Simulation summary

| Compound | Symmetry | Case | Theory | Remark | Theoretical energy band gap [eV] | observed |
|---|---|---|---|---|---|---|
| TaNbO5 | Pmc21 | - | HSE06@PBE | - | 4.6 | - |
| ordered Hf0.8Zr0.2C(110) | C2/m | 6.2 Å film | DFT (PBE) | - | 0.0 | - |
| WVS4 | Pmmn | - | PBE+SOC | - | 0.0 | - |
| Al2CS(11-20) | R3m | 8.6 Å film | DFT (PBEsol) | - | 0.6 | - |
| rock-salt KCl(001) | - | 9.4 Å film | PBE+D3 | - | 5.1 | bulk KCl (NaCl type, Fm-3m): band gap 8.5 eV |
| β-Y2Si2O7(110) | C2/m | 10.8 Å film | HSE06@PBE | - | 5.9 | - |
| millerite (NiS) | R3m | (11-20) surface, 9.4 Å film | DFT (r2SCAN) | - | 0.0 | bulk NiS (hexagonal NiAs-type, low-temperature phase, P63/mmc): band gap 0.15 eV (single crystal, optical reflectivity) |
| GaAl3As3Bi(11-20) | R3m | 10.3 Å film | hybrid DFT (HSE06) | - | 0.9 | - |
| HfP(001) | Fm-3m | 15.7 Å film | DFT (r2SCAN) | - | 0.0 | - |
| monoclinic Ga2Se3(010) | - | 6.0 Å film | HSE06@PBE | - | 2.3 | bulk Ga2Se3 (Cc): band gap 2.28 eV (optical absorption edge) |
| ordered BeZn2TeS0.5Se1.5 | Cm | - | HSE06@PBE | - | 1.9 | - |
| ordered ZnSe0.5Te0.5(100) | Pmn21 | 6.2 Å film | HSE06@PBE | - | 3.0 | bulk ZnSe0.5Te0.5 (alloy, F-43m): band gap 2.12 eV |
| niccolite (NiAs) | - | (11-20) face, 3.6 Å film | vdW-DF-cx | - | 0.0 | bulk NiAs (niccolite, P63/mmc): band gap 0 eV (metallic, no gap) |
| FeSi-type PtGa(110) | - | 6.9 Å film | DFT (PBE) | - | 0.0 | bulk PtGa (B20, P213): band gap 0 eV (a metal, no gap) |
| ordered Mg2Si0.5Ge0.5(11-20) | R-3m | 4.5 Å film | hybrid DFT (HSE06) | - | 0.9 | - |
| ordered ZnS0.8Te0.2(100) | I-4m2 | 7.8 Å film | DFT (PBE) | doubtful: the cells may differ in a second way, such as a distortion that only some of them made, so their differences needn't come from the stated change | 1.5 | - |